Simulation summary

Formula  Space group  Method  Remark  Result  observed
monoclinic V₉W₂  C2/m, #12  r²SCAN  -  mass density 9.057 g/cc; average nearest-neighbour interatomic distance 2.569 Å; unit-cell edge length a 12.47 Å; unit-cell edge length b 4.286 Å; length of lattice vector c 6.552 Å; lattice angle β of the conventional cell 120.1 degrees  -
NaLiMgZrSe4  P2/m  GGA-PBEsol  -  mass density 4.474 g/cc; average nearest-neighbour interatomic distance 2.729 Å; unit-cell edge length a 6.672 Å; unit-cell edge length b 3.874 Å; length of lattice vector c 7.000 Å; lattice angle β of the conventional cell 108.9 degrees  -
Mn2Co4PdPtNi8  I-42m  GGA-PBEsol  -  mass density 10.35 g/cc; average nearest-neighbour interatomic distance 2.483 Å; unit-cell edge length a 5.018 Å; length of lattice vector c 14.22 Å; average distance d_avg from Pd to the 12 nearest atoms 2.532 Å; average distance d_avg from Pt to the 12 nearest atoms 2.532 Å  -
tetragonal Sr₄CaBi₂O₂  P4/mmm, #123  r²SCAN  -  mass density 5.502 g/cc; average nearest-neighbour interatomic distance 2.668 Å; unit-cell edge length a 5.073 Å; length of lattice vector c 9.859 Å; average distance d_avg from Sr to the 2 nearest atoms 2.575 Å; average distance d_avg from Ca to the 2 nearest atoms 2.248 Å  -
VFe2C  Pna21  r²SCAN  doubtful  mass density 7.213 g/cc; average nearest-neighbour interatomic distance 2.025 Å; unit-cell edge length a 5.270 Å; unit-cell edge length b 4.581 Å; length of lattice vector c 6.662 Å; average distance d_avg from V to the 2 nearest atoms 2.086 Å  -
CuAg2Ni3O6  C2/m  r²SCAN  -  mass density 6.959 g/cc; average nearest-neighbour interatomic distance 1.913 Å; unit-cell edge length a 5.042 Å; unit-cell edge length b 8.763 Å; length of lattice vector c 6.178 Å; lattice angle β of the conventional cell 105.4 degrees  -
triclinic Fe₂SiGe₇As₃P₅  P1, #1  r²SCAN  -  mass density 5.303 g/cc; average nearest-neighbour interatomic distance 2.332 Å; unit-cell edge length a 6.270 Å; unit-cell edge length b 6.483 Å; length of lattice vector c 8.842 Å; average distance d_avg from Si to the 4 nearest atoms 2.365 Å  -
V5S4  I4/m  r²SCAN  -  mass density 5.034 g/cc; average nearest-neighbour interatomic distance 2.339 Å; unit-cell edge length a 8.930 Å; length of lattice vector c 3.168 Å; average distance d_avg from S to the 6 nearest atoms 2.395 Å  a = 8.988, c = 3.224 Å (diffraction)
monoclinic Sr₂CaMgCu₄P₄  C2/m, #12  r²SCAN  -  mass density 4.572 g/cc; average nearest-neighbour interatomic distance 2.547 Å; unit-cell edge length a 17.36 Å; unit-cell edge length b 4.037 Å; length of lattice vector c 6.985 Å; lattice angle β of the conventional cell 113.5 degrees  -
rhombohedral TlInB₂O₆  R3̄, #148  r²SCAN  -  mass density 6.573 g/cc; average nearest-neighbour interatomic distance 1.546 Å; unit-cell edge length a 4.918 Å; length of lattice vector c 15.81 Å; average distance d_avg from In to the 6 nearest atoms 2.167 Å; average distance d_avg from Tl to the 6 nearest atoms 2.270 Å  -
tetragonal Cu₃AuLi₁₆  I4/m, #87  r²SCAN  -  mass density 2.595 g/cc; average nearest-neighbour interatomic distance 2.727 Å; unit-cell edge length a 8.823 Å; length of lattice vector c 8.198 Å; average distance d_avg from Au to the 12 nearest atoms 2.790 Å; average distance d_avg from Cu to the 12 nearest atoms 2.800 Å  -
orthorhombic LaFe₂AsN  Cmcm, #63  GGA-PBEsol  -  mass density 8.067 g/cc; average nearest-neighbour interatomic distance 2.061 Å; unit-cell edge length a 3.826 Å; unit-cell edge length b 10.70 Å; length of lattice vector c 6.828 Å; average Fe nearest-neighbor distance 1.757 Å  a = 3.799, b = 11.115, c = 7.187 Å (300 K, powder X-ray diffraction, on the paper's own axes)
orthorhombic Sr₅CaHfO₈  Immm, #71  r²SCAN  -  mass density 5.134 g/cc; average nearest-neighbour interatomic distance 2.319 Å; unit-cell edge length a 7.040 Å; unit-cell edge length b 7.184 Å; length of lattice vector c 10.04 Å; average distance d_avg from Sr to the 6 nearest atoms 2.544 Å  -
monoclinic ZnHgSSe  Cc, #9  GGA-PBEsol  -  mass density 6.606 g/cc; average nearest-neighbour interatomic distance 2.412 Å; unit-cell edge length a 8.166 Å; unit-cell edge length b 8.164 Å; length of lattice vector c 6.970 Å; lattice angle β of the conventional cell 125.3 degrees  -
In3BiSb2S6  Cm  r2SCAN+rVV10  -  mass density 5.246 g/cc; average nearest-neighbour interatomic distance 2.742 Å; unit-cell edge length a 6.837 Å; unit-cell edge length b 11.83 Å; length of lattice vector c 8.069 Å; lattice angle β of the conventional cell 106.4 degrees  -
monoclinic HfTa₃C₂  C2/m, #12  r²SCAN  -  mass density 14.39 g/cc; average nearest-neighbour interatomic distance 2.205 Å; unit-cell edge length a 10.04 Å; unit-cell edge length b 6.290 Å; length of lattice vector c 7.395 Å; lattice angle β of the conventional cell 132.6 degrees  -
CdHgZn6Te3Se5  Cm  r²SCAN  -  mass density 5.825 g/cc; average nearest-neighbour interatomic distance 2.534 Å; unit-cell edge length a 28.73 Å; unit-cell edge length b 4.199 Å; length of lattice vector c 7.240 Å; lattice angle β of the conventional cell 104.6 degrees  -
orthorhombic FeOsAl₄  Pmc2₁, #26  r²SCAN  -  mass density 7.205 g/cc; average nearest-neighbour interatomic distance 2.530 Å; unit-cell edge length a 4.089 Å; unit-cell edge length b 7.923 Å; length of lattice vector c 5.036 Å; average distance d_avg from Fe to the 10 nearest atoms 2.597 Å  -
LiH3Si2O6  Fdd2  r²SCAN  -  mass density 2.265 g/cc; average nearest-neighbour interatomic distance 1.380 Å; unit-cell edge length a 15.16 Å; unit-cell edge length b 18.14 Å; length of lattice vector c 6.916 Å  -
orthorhombic Nb₅VIrAu  Pmm2, #25  r²SCAN  -  mass density 11.16 g/cc; average nearest-neighbour interatomic distance 2.590 Å; unit-cell edge length a 5.135 Å; unit-cell edge length b 5.136 Å; length of lattice vector c 5.104 Å; average distance d_avg from V to the 14 nearest atoms 2.972 Å  -
monoclinic titanium triselenide  P2₁/m, #11  HSE06+D3  -  mass density 5.480 g/cc; average nearest-neighbour interatomic distance 2.439 Å; unit-cell edge length a 5.271 Å; unit-cell edge length b 3.529 Å; length of lattice vector c 9.359 Å; lattice angle β of the conventional cell 97.45 degrees  -
Cu9CoSb2  P-3m1  r²SCAN  -  mass density 8.964 g/cc; average nearest-neighbour interatomic distance 2.594 Å; unit-cell edge length a 5.352 Å; length of lattice vector c 6.530 Å; average distance d_avg from Sb to the 12 nearest atoms 2.699 Å; average distance d_avg from Co to the 12 nearest atoms 2.622 Å  -
triclinic Ag₂AlGaSSe₃  P1, #1  r²SCAN  -  mass density 5.083 g/cc; average nearest-neighbour interatomic distance 2.385 Å; unit-cell edge length a 5.879 Å; unit-cell edge length b 5.995 Å; length of lattice vector c 6.819 Å; average distance d_avg from Al to the 4 nearest atoms 2.362 Å  -
cubic CsRb₂ScF₆  Fm3̄m, #225  HSE  -  mass density 3.468 g/cc; average nearest-neighbour interatomic distance 2.373 Å; unit-cell edge length a 9.606 Å; average distance d_avg from Cs to the 6 nearest atoms 2.788 Å; average distance d_avg from Rb to the 6 nearest atoms 3.418 Å  -
monoclinic In₂Al₅GaTe₄S₄  Cm, #8  HSE06+D3  -  mass density 4.073 g/cc; average nearest-neighbour interatomic distance 2.515 Å; unit-cell edge length a 34.35 Å; unit-cell edge length b 3.872 Å; length of lattice vector c 6.705 Å; lattice angle β of the conventional cell 101.2 degrees  -
triclinic Ba₄Sn₃GeO₁₂  P1, #1  r²SCAN  -  mass density 5.337 g/cc; average nearest-neighbour interatomic distance 2.053 Å; unit-cell edge length a 4.211 Å; unit-cell edge length b 6.203 Å; length of lattice vector c 13.94 Å; average distance d_avg from Ge to the 4 nearest atoms 1.791 Å  -
trigonal Ba₃Bi₂S₈  P3̄m1, #164  HSE  -  mass density 4.621 g/cc; average nearest-neighbour interatomic distance 2.568 Å; unit-cell edge length a 7.041 Å; length of lattice vector c 9.092 Å; average distance d_avg from Bi to the 4 nearest atoms 2.404 Å  -
tetragonal Co₄CuNi₃P₄  I4̄2m, #121  r²SCAN  -  mass density 7.676 g/cc; average nearest-neighbour interatomic distance 2.157 Å; unit-cell edge length a 4.748 Å; length of lattice vector c 11.50 Å; average distance d_avg from Ni to the 8 nearest atoms 2.319 Å; average distance d_avg from Cu to the 8 nearest atoms 2.350 Å  -
orthorhombic In₄Ga₄Al₄P₁₁N  Fmm2, #42  r²SCAN  -  mass density 3.964 g/cc; average nearest-neighbour interatomic distance 2.318 Å; unit-cell edge length a 7.785 Å; unit-cell edge length b 7.811 Å; length of lattice vector c 33.09 Å; average distance d_avg from N to the 4 nearest atoms 2.041 Å  -
ScHfPd4Pt2  P-4m2  r²SCAN  -  mass density 13.65 g/cc; average nearest-neighbour interatomic distance 2.805 Å; average distance d_avg from Pt to the 12 nearest atoms 2.817 Å; average distance d_avg from Pd to the 12 nearest atoms 2.817 Å  -
monoclinic Hf₂Zr₂Zn₂In₅  Pm, #6  r²SCAN  -  mass density 9.116 g/cc; average nearest-neighbour interatomic distance 2.803 Å; unit-cell edge length a 7.501 Å; unit-cell edge length b 3.180 Å; length of lattice vector c 9.535 Å; lattice angle β of the conventional cell 94.81 degrees  -
orthorhombic La₂Y₂PtCu₃  Pmm2, #25  r²SCAN  -  mass density 7.434 g/cc; average nearest-neighbour interatomic distance 2.842 Å; unit-cell edge length a 3.922 Å; unit-cell edge length b 4.532 Å; length of lattice vector c 10.57 Å; average distance d_avg from Y to the 7 nearest atoms 3.033 Å  -